Calculated properties

| formula | space group | system | theory | volume [Å3/atom] | measured |
|---|---|---|---|---|---|
| β-TaNO | P21/c | -2.4% uniaxial strain along [001] | PBE | 10.7 | unstrained TaNO (P21/c): volume = 10.76 Å³/atom (diffraction) |
| MoSi2-type Au2Al | - | - | EAM (force field) | 17.4 | - |
| LuLaRu6Si4 | P6/mmm | -2% biaxial strain in the (0001) plane | PBEsol | 15.6 | - |
| Ta2RuN3 | P-6 | - | optB88-vdW | 11.5 | - |
| TaW | Cmmm | +1.5% uniaxial strain along [100] | RPBE | 17.3 | - |
| rock-salt baria | - | - | LDA | 20.3 | - |
| rutile SnO2 | P42/mnm | - | PET-OMat-S (machine-learned potential) | 12.6 | volume = 11.92 Å³/atom (diffraction) |
| FeCo7 | P4/mmm | -1% uniaxial strain along [100] | SevenNet-0 (machine-learned potential) | 10.9 | - |